First-principles data

Formula  Symmetry  System  Theory  Atomic volume [Å³/atom]  measured
LiBiO2  R-3m  -  r2SCAN  13.4  LiBiO2 (Ibam): volume 14.51 Å³/atom (diffraction)
Co3Ni3Cd2N2  Pmmm  -  PET-OMat-S (machine-learned potential)  11.5  -
Cd3HgSe4  R-3m  -  PBEsol  22.4  -
AlInN2  Amm2  -  PBE+D3(BJ)  13.8  -
Ir2Cu3Al3  P-6m2  -  PBE  14.9  -
DyMo2Fe10  Immm  -  PBE  13.2  -
WMo  Cmmm  -  RPBE  16.1  -
InGa3Se3S  P3m1  -1% biaxial strain in the (0001) plane  r²SCAN+rVV10  24.6  -
GaB2N2P  Amm2  -  r²SCAN+rVV10  13.0  -
Chevrel-phase BaMo6S8  -  -1% biaxial strain in the (0001) plane  r2SCAN  19.7  unstrained BaMo6S8 (R-3): volume 19.54 Å³/atom (177 K, diffraction)
ScMn2Sb2  P-3m1  -2.4% biaxial strain in the (0001) plane  PBEsol  20.8  -
GeSi3O8  C2  +1.5% biaxial strain in the (001) plane  rigid-ion Morse (force field)  15.1  -